Simulation summary

We ran PBE+D3(BJ) on an ultrathin sheet of dibismuth tritelluride (biaxial in-plane strain ε = +2%) (remark: without LO-TO splitting) and found that its highest zone-center phonon frequency is 145 cm⁻¹. When bismuth scandium oxide (R-3c) is calculated with r2SCAN (remark: without LO-TO splitting), the highest zone-center phonon frequency is 679 cm⁻¹. We ran PET-OMAD-S+D3(BJ) (machine-learned potential) on zinc germanium dinitride (R3m) (uniaxially strained by +2% along [0001]) (remark: without LO-TO splitting) and found that its highest zone-center phonon frequency is 765 cm⁻¹. In the lab, unstrained ZnGeN2 (Pna21) shows a highest zone-centre phonon of 785.9 cm⁻¹ (single crystal, polarized micro-Raman). We ran MACE-MPA-0 (machine-learned potential) on ZnYbS2 (R-3m) (remark: without LO-TO splitting) and found that its highest zone-center phonon frequency is 296 cm⁻¹. When Zn2SeTe (P3m1) is calculated with PBE (remark: without LO-TO splitting), the highest zone-center phonon frequency is 197 cm⁻¹. When AlBN2 (R3m) (+1% (0001) biaxial strain) is calculated with PET-MAD-S 1.6 (machine-learned potential) (remark: without LO-TO splitting), the highest zone-center phonon frequency is 1047 cm⁻¹. When Cs2ClBr (P4/mmm) is calculated with PBEsol (remark: without LO-TO splitting), the highest zone-center phonon frequency is 122 cm⁻¹. When Nb2CIn MAX phase (P63/mmc) is calculated with PBEsol (remark: without LO-TO splitting), the highest zone-center phonon frequency is 651 cm⁻¹. When potassium zinc trifluoride fluoroperovskite is calculated with r2SCAN (remark: without LO-TO splitting), the highest zone-center phonon frequency is 425 cm⁻¹. As measured, KZnF3 (Pm-3m) has a highest zone-centre phonon of 408.1 cm⁻¹ (single crystal, infrared reflectivity at room temperature). We ran LDA on FeNi (Pm-3m) (remark: without LO-TO splitting) and found that its highest zone-center phonon frequency is 213 cm⁻¹. We ran PBE on AlGaAsSb (R3m) (remark: without LO-TO splitting) and found that its highest zone-center phonon frequency is 314 cm⁻¹. When SnMn4N4 (P-43m) is calculated with PET-OMat-S (machine-learned potential) (remark: without LO-TO splitting), the highest zone-center phonon frequency is 610 cm⁻¹. We ran PBE on NiCoAs2 (P-3m1) (uniaxially strained by -2.4% along [11-20]) (remark: without LO-TO splitting) and found that its highest zone-center phonon frequency is 281 cm⁻¹. When wurtzite aluminium nitride (+1% (10-10) biaxial strain) is calculated with PBE (remark: without LO-TO splitting), the highest zone-center phonon frequency is 695 cm⁻¹. In experiments on AlN (F-43m), the highest zone-centre phonon is 646 cm⁻¹ (film, infrared spectroscopic ellipsometry). When ZnCa3S4 (Pm-3m) is calculated with SevenNet-0 (machine-learned potential) (remark: without LO-TO splitting), the highest zone-center phonon frequency is 265 cm⁻¹. When cotunnite-type thorium oxide is calculated with r2SCAN (remark: without LO-TO splitting), the highest zone-center phonon frequency is 602 cm⁻¹. In experiments on ThO2 (Fm-3m), the highest zone-centre phonon is 465.7 cm⁻¹ (Raman). We ran PBE on CuLiFBr (R3m) (remark: without LO-TO splitting) and found that its highest zone-center phonon frequency is 310 cm⁻¹. We ran PET-OMat-S (machine-learned potential) on Cu2RuNiCo4 (P2/m) (remark: without LO-TO splitting) and found that its highest zone-center phonon frequency is 299 cm⁻¹. We ran PBE on wurtzite gallium mononitride (P63mc) (+1.6% (10-10) biaxial strain) (remark: without LO-TO splitting) and found that its highest zone-center phonon frequency is 630 cm⁻¹. Experiment gives unstrained GaN (P63mc) a highest zone-centre phonon of 692 cm⁻¹ (300 K, inelastic x-ray scattering). When SnGe4Se5 (I4/mmm) is calculated with MACE-MPA-0 (machine-learned potential) (remark: without LO-TO splitting), the highest zone-center phonon frequency is 176 cm⁻¹. We ran GFN1-xTB (tight binding) on w-boron nitride (-1% (10-10) biaxial strain) (remark: without LO-TO splitting) and found that its highest zone-center phonon frequency is 1049 cm⁻¹. In experiments on unstrained BN (hexagonal, AA' stacking, P63/mmc), the highest zone-centre phonon is 1366 cm⁻¹ (Raman spectroscopy). When ZrHfC2 (P4/mmm) ([100] axis strained by -4.5%, remaining dimensions unchanged) is calculated with LDA (remark: without LO-TO splitting), the highest zone-center phonon frequency is 582 cm⁻¹. When ScPb2TaO6 (P4/mmm) is calculated with MACE-MPA-0+D3(BJ) (machine-learned potential) (remark: without LO-TO splitting), the highest zone-center phonon frequency is 754 cm⁻¹. In experiments on ScPb2TaO6 (Fm-3m), the highest zone-centre phonon is 830 cm⁻¹ (Raman scattering). When AlSc3N4 (Cmmm) (biaxially strained by +1.6% in the (001) plane, cell otherwise fixed) is calculated with PET-OMAD-S (machine-learned potential) (remark: without LO-TO splitting), the highest zone-center phonon frequency is 676 cm⁻¹.